First-principles data

Ti2Be2Ga (Cmmm, no. 65) by DFT-r2SCAN → V/N 12.8 Å³/atom
BaLaCuTe3 (Pnma, no. 62) by r2SCAN+rVV10 → V/N 33.4 Å³/atom [experimental value: volume 32.60 Å³/atom (diffraction)]
MoGeSi (101) surface (I4mm, no. 107) by DFT-r2SCAN → surface energy γ 1.96 J m⁻²
alpha-P4S4 by r2SCAN+D4 → V/N 23.4 Å³/atom [experimental value: volume 23.57 Å³/atom (diffraction)]